## PbMgSe₂(112̄0) slab (R3̄m), 8.1 Å thick film
PBEsol results
calculated smallest direct gap: 1.694 eV

## TiW₂(0001) slab (P3̄m1), 16.5 Å thick film
PBEsol results
work function: 4.14 eV

## Al2InGa3As6 (P31m)
PBEsol results
lattice constant a: 6.998 Å
lattice constant c: 6.661 Å
density: 4.864 g/cm³
mean distance to the nearest neighbour: 2.463 Å
mean distance from As to its 4 nearest neighbours: 2.484 Å

## B2 MgAu (Pm-3m), Pd substituting for Au, 1 in 16
MS2 results
remark: doubtful: it includes the strain energy of another functional's geometry
substitution energy: -0.28 eV

## InGa₂Se₃, Ge-for-In substitution (Ge_In) (site 2 of 2) in a sheet, 16.7% Ge doping
HSE06 results
remark: doubtful: the k-mesh, or the interpolation on it, may be too coarse
calculated widest gap near the Fermi level: 1.842 eV
net spin moment of the cell: 1 μB
largest spin moment on one atom: 0.131 μB

## MgC₂(0 0 1) slab (I4/mmm), 11.2 Å thick film
HSE06@PBE results
calculated band gap: 3.55 eV

## MgZn₅O₆ (Cm), neutral O vacancy (V_O) (site 3 of 6), 36-atom simulation cell, with respect to the elemental phases
PBE results
formation energy: 4.13 eV

## α-NaAlO₂(112̄0) slab, 7.2 Å thick film
PBEsol results
calculated band gap: 2.85 eV

## RbAu (Pm3̄m), Cd-for-Au substitution (Cd_Au), 1 of 16 replaced
RPBE+D3 results
remark: doubtful: it includes the strain energy of another functional's geometry
substitution energy: 0.08 eV

## HfSn2Se6 (C2/m), sheet, 2 layers
optB88-vdW results
ionization energy: 6.22 eV

## Remeika phase Ca₃Rh₄Sn₁₃, Pb-for-Sn substitution (Pb_Sn) (12-fold site), 1 of 26 replaced
PBEsol results
remark: doubtful: it includes the strain energy of another functional's geometry
substitution energy: 0.09 eV

## Sn4Ge3 (C2/m), (001) surface, 12.3 Å film
r2SCAN results
remark: doubtful: it includes the strain energy of another functional's geometry
surface energy: 0.20 J/m²

## In₂GaAl₃As₆ (Cm)
r2SCAN results
density: 4.671 g/cm³
mean distance to the nearest neighbour: 2.479 Å
lattice constant a: 13.63 Å
lattice constant b: 4.110 Å
lattice constant c: 11.64 Å
β of the conventional cell: 115.2 °

## Ga₂Al₃Sb₄As(112̄0) slab (R3m), 6.5 Å thick film
PET-MAD-S 1.6 (machine-learned potential) results
surface energy: 0.65 J/m²

## SnBiSbTe₄ (R3m), isolated sheet, 1 ML
revTPSS results
calculated band gap: 0.74 eV

## Sc₂GaAlO₆ (R3), Pb-for-Sc substitution (Pb_Sc) (site 1 of 2), 1 of 8 replaced
SevenNet-0 (machine-learned potential) results
substitution energy: 7.33 eV

## Co₂NiSi₆(1 0 0) slab (I4/mmm), 3.8 Å thick film
PBE results
surface energy: 1.52 J/m²

## 3R-CaSi2 (R-3m), (10-11) surface, 12.9 Å film
PET-OMat-S (machine-learned potential) results
surface energy: 0.91 J/m²

## MoSi2-type Hf₂Cu (I4/mmm), Zr-for-Hf substitution (Zr_Hf), 10% Zr doping, -0.8% biaxial strain in the (001) plane
PBEsol results
lattice constant a: 3.109 Å
lattice constant c: 11.15 Å
mean distance from the doped site to its 12 nearest neighbours: 2.999 Å
change in volume per atom: 0.203 %

## YSc2AlN4 (Cmmm)
PBE results
remark: doubtful: the gap is so narrow that the bands may be inverted
electron effective mass: 0.27 electron masses

## MnFeTe₂(101̄0) slab (P3̄m1), 10.6 Å thick film
LDA results
work function: 4.84 eV

## AlVO₄(1 0 0) slab (I4̄m2), 7.4 Å thick film
r2SCAN results
ionization energy: 8.39 eV

## Au₃Cu(1 1 1) slab (Pm3̄m), 6.9 Å thick film
SCAN results
density of states within about 0.2 eV of the Fermi level: 0.403 states/eV per atom

## Ga₂S₂Te (I4₁md), neutral Li at an interstitial site (Liᵢ), 30-atom simulation cell
PBE results
largest shift of a host atom: 0.096 Å

## Hg₃In (Pmmn)
PBE results
volume: 27.2 Å³ per atom

## AuSb2 (Pa-3), Bi substituting for Sb, 1 in 16
PBEsol+D3(BJ) results
density of states within about 0.4 eV of the Fermi level: 0.405 states/eV per atom

## Al3As2Sb (P3m1), (11-20) surface, 8.3 Å film
r²SCAN+rVV10 results
electron affinity: 4.17 eV

## WMoS₂Se₂ (P6̄m2), Ta-for-W substitution (Ta_W), 1 of 4 replaced
vdW-DF-cx results
calculated widest gap near the Fermi level: 0.295 eV
calculated gap between filled and empty levels: 0.000 eV
measured: WMoS2Se2 (alloy, P63/mmc): optical gap 1.74 eV (nanostructure, UV-Vis absorbance)

## Y₂CoAgSb₂ (R3m)
PBE results
calculated widest gap near the Fermi level: 0.501 eV
calculated gap between filled and empty levels: 0.501 eV

## CsRb3H4 (Pm-3m), neutral Rb vacancy, 32-atom cell, from the pure elements
MACE-MPA-0 (machine-learned potential) results
formation energy: 1.12 eV

## HfZrN₂I₂ (R3m), isolated sheet, 1 ML
HSEsol results
remark: doubtful
ionization energy: 5.60 eV

## rhombohedral CsGeBr3 (R3m), Al substituting for Ge, 1 in 7
PBEsol results
largest spin moment on one atom: 0.139 μB